DFT results

CaAs2O6 (C2/c) was studied in Boltzmann equation in r2SCAN, where its relative coherence contribution to the lattice thermal conductivity at 300 K (BTE, r2SCAN) equals 17.41 %, its max-to-min anisotropy ratio of the phonon thermal conductivity at 300 K from r²SCAN BTE calculations equals 2.27, its smallest principal value of the lattice thermal conductivity tensor at 300 K calculated with the r²SCAN functional equals 1.60 W/m-K, its mean phonon Γ/ω at 300 K (r2SCAN BTE) equals 3.31 % and its r2SCAN BTE lattice thermal conductivity at 300 K, averaged over x, y and z equals 2.28 W/m-K. monoclinic LaYO2(O2) (Cm) was studied in Boltzmann equation in r2SCAN, where its relative coherence contribution to the lattice thermal conductivity at 300 K (BTE, r2SCAN) equals 2.13 %, its max-to-min anisotropy ratio of the phonon thermal conductivity at 300 K from r²SCAN BTE calculations equals 1.36, its smallest principal value of the lattice thermal conductivity tensor at 300 K from the Boltzmann transport equation with r²SCAN equals 6.88 W/m-K, its mode-averaged phonon linewidth normalized by frequency at 300 K with the r2SCAN meta-GGA equals 1.9 % and its κ_l,avg at T = 300 K (r²SCAN) equals 8.47 W/m-K. Within Boltzmann equation in r2SCAN, tetragonal Al4C2SeS (I-4) is found to have a relative coherence contribution to the lattice thermal conductivity at 300 K (BTE, r2SCAN) of 0.29 %, a max-to-min anisotropy ratio of the phonon thermal conductivity at 300 K from r²SCAN BTE calculations of 1.07, a smallest principal value of the lattice thermal conductivity tensor at 300 K from the Boltzmann transport equation with r²SCAN of 32.61 W/m-K, a mean phonon Γ/ω at 300 K (r2SCAN BTE) of 0.35 % and a κ_l,avg at T = 300 K (r²SCAN) of 33.4 W/m-K. Within Boltzmann equation in r2SCAN, tetragonal Ag2BeSiS4 (I-4) is found to have a relative coherence contribution to the lattice thermal conductivity at 300 K (BTE, r2SCAN) of 13.84 %, a ratio of the largest to the smallest principal lattice thermal conductivity at 300 K calculated with r2SCAN of 1.2, a smallest principal value of the lattice thermal conductivity tensor at 300 K calculated with the r²SCAN functional of 1.20 W/m-K, a mode-averaged phonon linewidth normalized by frequency at 300 K with the r2SCAN meta-GGA of 3.6 % and a r2SCAN BTE lattice thermal conductivity at 300 K, averaged over x, y and z of 1.39 W/m-K. Within Boltzmann equation in r2SCAN+rVV10, tetragonal MgCdGe2As4 (I-4) is found to have a relative coherence contribution to the lattice thermal conductivity at 300 K (BTE, r2SCAN) of 0.88 %, a max-to-min anisotropy ratio of the phonon thermal conductivity at 300 K from r²SCAN BTE calculations of 1.07, a smallest principal value of the lattice thermal conductivity tensor at 300 K from the Boltzmann transport equation with r²SCAN of 8.06 W/m-K, a mean phonon Γ/ω at 300 K (r2SCAN BTE) of 0.87 % and an isotropically averaged lattice contribution to the thermal conductivity at 300 K (vdW-corrected r2SCAN) of 8.4 W/m-K. Within Boltzmann equation in r2SCAN, orthorhombic HoScS3 (Pnma) is found to have a relative coherence contribution to the lattice thermal conductivity at 300 K (BTE, r2SCAN) of 14.46 %, a max-to-min anisotropy ratio of the phonon thermal conductivity at 300 K from r²SCAN BTE calculations of 1.22, a smallest principal value of the lattice thermal conductivity tensor at 300 K calculated with the r²SCAN functional of 1.90 W/m-K, a mean phonon Γ/ω at 300 K (r2SCAN BTE) of 2.71 % and a r2SCAN BTE lattice thermal conductivity at 300 K, averaged over x, y and z of 2.07 W/m-K. orthorhombic TlCuSe4 (Pna21) was studied in Boltzmann equation in r2SCAN+rVV10, where its relative coherence contribution to the lattice thermal conductivity at 300 K (BTE, r2SCAN) equals 34.00 %, its max-to-min anisotropy ratio of the phonon thermal conductivity at 300 K from r²SCAN BTE calculations equals 2.33, its smallest principal value of the lattice thermal conductivity tensor at 300 K from the Boltzmann transport equation with r²SCAN equals 0.21 W/m-K, its mean phonon Γ/ω at 300 K (r2SCAN BTE) equals 5.20 % and its isotropically averaged lattice contribution to the thermal conductivity at 300 K (vdW-corrected r2SCAN) equals 0.32 W/m-K. rutile tin dioxide was studied in Boltzmann equation in r2SCAN, where its relative coherence contribution to the lattice thermal conductivity at 300 K (BTE, r2SCAN) equals 0.33 %, its max-to-min anisotropy ratio of the phonon thermal conductivity at 300 K from r²SCAN BTE calculations equals 1.53, its smallest principal value of the lattice thermal conductivity tensor at 300 K from the Boltzmann transport equation with r²SCAN equals 39.24 W/m-K, its mean phonon Γ/ω at 300 K (r2SCAN BTE) equals 0.67 % and its r2SCAN BTE lattice thermal conductivity at 300 K, averaged over x, y and z equals 46.13 W/m-K. In experiments on it, the thermal conductivity is 30.3 W/(m K) (ceramic, 311 K, 98% SnO2, bulk density 6.62 g/cm3). Within Boltzmann equation in r2SCAN, tetragonal HgTaO3 (P-4n2) is found to have a relative coherence contribution to the lattice thermal conductivity at 300 K (BTE, r2SCAN) of 26.95 %, a max-to-min anisotropy ratio of the phonon thermal conductivity at 300 K from r²SCAN BTE calculations of 1.10, a smallest principal value of the lattice thermal conductivity tensor at 300 K from the Boltzmann transport equation with r²SCAN of 1.91 W/m-K, a mode-averaged phonon linewidth normalized by frequency at 300 K with the r2SCAN meta-GGA of 2.1 % and a κ_l,avg at T = 300 K (r²SCAN) of 1.98 W/m-K. Within Boltzmann equation in r2SCAN, orthorhombic LaIrO3 (Pnma) is found to have a relative coherence contribution to the lattice thermal conductivity at 300 K (BTE, r2SCAN) of 4.99 %, a ratio of the largest to the smallest principal lattice thermal conductivity at 300 K calculated with r2SCAN of 1.3, a smallest principal value of the lattice thermal conductivity tensor at 300 K calculated with the r²SCAN functional of 6.00 W/m-K, a mode-averaged phonon linewidth normalized by frequency at 300 K with the r2SCAN meta-GGA of 2.3 % and a r2SCAN BTE lattice thermal conductivity at 300 K, averaged over x, y and z of 6.65 W/m-K. Within Boltzmann equation in r2SCAN, monoclinic MnGeO4 (P2/c) is found to have a relative coherence contribution to the lattice thermal conductivity at 300 K (BTE, r2SCAN) of 1.10 % and a mean phonon Γ/ω at 300 K (r2SCAN BTE) of 0.81 %. Within Boltzmann equation in r2SCAN, NbFeSb (F-43m) is found to have a relative coherence contribution to the lattice thermal conductivity at 300 K (BTE, r2SCAN) of 0.44 %, a max-to-min anisotropy ratio of the phonon thermal conductivity at 300 K from r²SCAN BTE calculations of 1.00, a smallest principal value of the lattice thermal conductivity tensor at 300 K from the Boltzmann transport equation with r²SCAN of 30.50 W/m-K, a mean phonon Γ/ω at 300 K (r2SCAN BTE) of 0.48 % and a κ_l,avg at T = 300 K (r²SCAN) of 30.5 W/m-K. In the lab, it shows a thermal conductivity of 14 W/(m K) (polycrystal, 295 K, laser flash). Within Boltzmann equation in r2SCAN, orthorhombic ZnGaON (Pmc21) is found to have a relative coherence contribution to the lattice thermal conductivity at 300 K (BTE, r2SCAN) of 0.34 %, a ratio of the largest to the smallest principal lattice thermal conductivity at 300 K calculated with r2SCAN of 1.3, a smallest principal value of the lattice thermal conductivity tensor at 300 K calculated with the r²SCAN functional of 32.28 W/m-K, a mode-averaged phonon linewidth normalized by frequency at 300 K with the r2SCAN meta-GGA of 0.9 % and a r2SCAN BTE lattice thermal conductivity at 300 K, averaged over x, y and z of 38.24 W/m-K. trigonal BaMg5As4 (P-3m1) was studied in Boltzmann equation in r2SCAN, where its relative coherence contribution to the lattice thermal conductivity at 300 K (BTE, r2SCAN) equals 13.73 %, its ratio of the largest to the smallest principal lattice thermal conductivity at 300 K calculated with r2SCAN equals 1.1, its smallest principal value of the lattice thermal conductivity tensor at 300 K calculated with the r²SCAN functional equals 1.36 W/m-K, its mode-averaged phonon linewidth normalized by frequency at 300 K with the r2SCAN meta-GGA equals 3.9 % and its r2SCAN BTE lattice thermal conductivity at 300 K, averaged over x, y and z equals 1.42 W/m-K. CeOBr2 (P63/mmc) was studied in Boltzmann equation in r2SCAN+rVV10, where its relative coherence contribution to the lattice thermal conductivity at 300 K (BTE, r2SCAN) equals 2.37 %, its max-to-min anisotropy ratio of the phonon thermal conductivity at 300 K from r²SCAN BTE calculations equals 3.95, its smallest principal value of the lattice thermal conductivity tensor at 300 K from the Boltzmann transport equation with r²SCAN equals 1.15 W/m-K, its mean phonon Γ/ω at 300 K (r2SCAN BTE) equals 2.44 % and its r2SCAN BTE lattice thermal conductivity at 300 K, averaged over x, y and z equals 3.42 W/m-K. NiGeS (Pmn21) was studied in Boltzmann equation in r2SCAN+rVV10, where its relative coherence contribution to the lattice thermal conductivity at 300 K (BTE, r2SCAN) equals 0.00 % and its mean phonon Γ/ω at 300 K (r2SCAN BTE) equals 0.40 %. Within Boltzmann equation in r2SCAN+rVV10, orthorhombic Pt2SiS6 (Pnnm) is found to have a relative coherence contribution to the lattice thermal conductivity at 300 K (BTE, r2SCAN) of 5.48 % and a mean phonon Γ/ω at 300 K (r2SCAN BTE) of 2.84 %. Within Boltzmann equation in r2SCAN+rVV10, orthorhombic Sn3Te2Se (Pnma) is found to have a relative coherence contribution to the lattice thermal conductivity at 300 K (BTE, r2SCAN) of 13.69 %, a max-to-min anisotropy ratio of the phonon thermal conductivity at 300 K from r²SCAN BTE calculations of 2.50, a smallest principal value of the lattice thermal conductivity tensor at 300 K from the Boltzmann transport equation with r²SCAN of 0.58 W/m-K, a mean phonon Γ/ω at 300 K (r2SCAN BTE) of 1.97 % and a r2SCAN BTE lattice thermal conductivity at 300 K, averaged over x, y and z of 0.97 W/m-K. YWB4 (P6/mmm) was studied in Boltzmann equation in r2SCAN, where its relative coherence contribution to the lattice thermal conductivity at 300 K (BTE, r2SCAN) equals 0.40 % and its mean phonon Γ/ω at 300 K (r2SCAN BTE) equals 0.49 %. Within Boltzmann equation in r2SCAN+rVV10, cristobalite-like germanium diselenide (I-42d) is found to have a relative coherence contribution to the lattice thermal conductivity at 300 K (BTE, r2SCAN) of 2.00 %, a max-to-min anisotropy ratio of the phonon thermal conductivity at 300 K from r²SCAN BTE calculations of 1.57, a smallest principal value of the lattice thermal conductivity tensor at 300 K from r²SCAN with van der Waals interactions of 3.00 W/m-K, a mean phonon Γ/ω at 300 K (r2SCAN BTE) of 0.90 % and a r2SCAN BTE lattice thermal conductivity at 300 K, averaged over x, y and z of 3.60 W/m-K. Within Boltzmann equation in r2SCAN+rVV10, WSeS (Cm) is found to have a relative coherence contribution to the lattice thermal conductivity at 300 K (BTE, r2SCAN) of 0.04 %, a lattice thermal conductivity anisotropy κ_max/κ_min at 300 K (dispersion-corrected r2SCAN) of 37.4, a smallest principal value of the lattice thermal conductivity tensor at 300 K from the Boltzmann transport equation with r²SCAN of 2.17 W/m-K, a mean relative phonon linewidth at 300 K (dispersion-corrected r2SCAN) of 0.2 % and a r2SCAN BTE lattice thermal conductivity at 300 K, averaged over x, y and z of 49.49 W/m-K. monoclinic ZnTeO4 (P2/c) was studied in Boltzmann equation in r2SCAN, where its relative coherence contribution to the lattice thermal conductivity at 300 K (BTE, r2SCAN) equals 4.64 %, its max-to-min anisotropy ratio of the phonon thermal conductivity at 300 K from r²SCAN BTE calculations equals 1.50, its smallest principal value of the lattice thermal conductivity tensor at 300 K from the Boltzmann transport equation with r²SCAN equals 5.39 W/m-K, its mean phonon Γ/ω at 300 K (r2SCAN BTE) equals 1.69 % and its r2SCAN BTE lattice thermal conductivity at 300 K, averaged over x, y and z equals 6.29 W/m-K. tetragonal MgHgSn2As4 (I-4) was studied in Boltzmann equation in r2SCAN+rVV10, where its relative coherence contribution to the lattice thermal conductivity at 300 K (BTE, r2SCAN) equals 2.80 %, its max-to-min anisotropy ratio of the phonon thermal conductivity at 300 K from r²SCAN BTE calculations equals 1.23, its smallest principal value of the lattice thermal conductivity tensor at 300 K from the Boltzmann transport equation with r²SCAN equals 2.09 W/m-K, its mean phonon Γ/ω at 300 K (r2SCAN BTE) equals 1.88 % and its isotropically averaged lattice contribution to the thermal conductivity at 300 K (vdW-corrected r2SCAN) equals 2.41 W/m-K. Eu2HoTaO6 (P21/c) was studied in Boltzmann equation in r2SCAN, where its relative coherence contribution to the lattice thermal conductivity at 300 K (BTE, r2SCAN) equals 10.44 % and its mode-averaged phonon linewidth normalized by frequency at 300 K with the r2SCAN meta-GGA equals 2.9 %. Within Boltzmann equation in r2SCAN, Gd3ScO6 (Cmc21) is found to have a relative coherence contribution to the lattice thermal conductivity at 300 K (BTE, r2SCAN) of 10.00 % and a mean phonon Γ/ω at 300 K (r2SCAN BTE) of 2.50 %. orthorhombic Hf2ZrN4 (Cmcm) was studied in Boltzmann equation in r2SCAN, where its relative coherence contribution to the lattice thermal conductivity at 300 K (BTE, r2SCAN) equals 3.78 %, its max-to-min anisotropy ratio of the phonon thermal conductivity at 300 K from r²SCAN BTE calculations equals 2.36, its smallest principal value of the lattice thermal conductivity tensor at 300 K from the Boltzmann transport equation with r²SCAN equals 8.42 W/m-K, its mean phonon Γ/ω at 300 K (r2SCAN BTE) equals 1.67 % and its r2SCAN BTE lattice thermal conductivity at 300 K, averaged over x, y and z equals 12.74 W/m-K. NaSrLaZn3O6 (P1) was studied in Boltzmann equation in r2SCAN, where its relative coherence contribution to the lattice thermal conductivity at 300 K (BTE, r2SCAN) equals 23.18 %, its max-to-min anisotropy ratio of the phonon thermal conductivity at 300 K from r²SCAN BTE calculations equals 1.32, its smallest principal value of the lattice thermal conductivity tensor at 300 K from the Boltzmann transport equation with r²SCAN equals 1.56 W/m-K, its mode-averaged phonon linewidth normalized by frequency at 300 K with the r2SCAN meta-GGA equals 5.2 % and its κ_l,avg at T = 300 K (r²SCAN) equals 1.76 W/m-K. Within Boltzmann equation in r2SCAN+rVV10, monoclinic W7MoTe16 (Pm) (remark: relaxed again to a c axis 9% shorter than its try's) is found to have a relative coherence contribution to the lattice thermal conductivity at 300 K (BTE, r2SCAN) of 2.00 % and a mean phonon Γ/ω at 300 K (r2SCAN BTE) of 0.70 %. tetragonal Tl2BaSnTe4 (I-42d) was studied in Boltzmann equation in r2SCAN+rVV10, where its relative coherence contribution to the lattice thermal conductivity at 300 K (BTE, r2SCAN) equals 27.53 % and its mean phonon Γ/ω at 300 K (r2SCAN BTE) equals 4.27 %. Within Boltzmann equation in r2SCAN, rhombohedral Ca3As2O6 (R-3) is found to have a relative coherence contribution to the lattice thermal conductivity at 300 K (BTE, r2SCAN) of 9.43 %, a max-to-min anisotropy ratio of the phonon thermal conductivity at 300 K from r²SCAN BTE calculations of 1.20, a smallest principal value of the lattice thermal conductivity tensor at 300 K from the Boltzmann transport equation with r²SCAN of 3.74 W/m-K, a mode-averaged phonon linewidth normalized by frequency at 300 K with the r2SCAN meta-GGA of 2.5 % and a r2SCAN BTE lattice thermal conductivity at 300 K, averaged over x, y and z of 4.25 W/m-K. Within Boltzmann equation in r2SCAN, cuspidine-type Gd4Ga2O9 is found to have a relative coherence contribution to the lattice thermal conductivity at 300 K (BTE, r2SCAN) of 20.24 % and a mean phonon Γ/ω at 300 K (r2SCAN BTE) of 3.32 %. Within Boltzmann equation in r2SCAN+rVV10, rhombohedral CsKSb (R-3m) is found to have a relative coherence contribution to the lattice thermal conductivity at 300 K (BTE, r2SCAN) of 19.26 %, a max-to-min anisotropy ratio of the phonon thermal conductivity at 300 K from r²SCAN BTE calculations of 1.27, a smallest principal value of the lattice thermal conductivity tensor at 300 K from the Boltzmann transport equation with r²SCAN of 0.43 W/m-K, a mean phonon Γ/ω at 300 K (r2SCAN BTE) of 7.19 % and an isotropically averaged lattice contribution to the thermal conductivity at 300 K (vdW-corrected r2SCAN) of 0.50 W/m-K.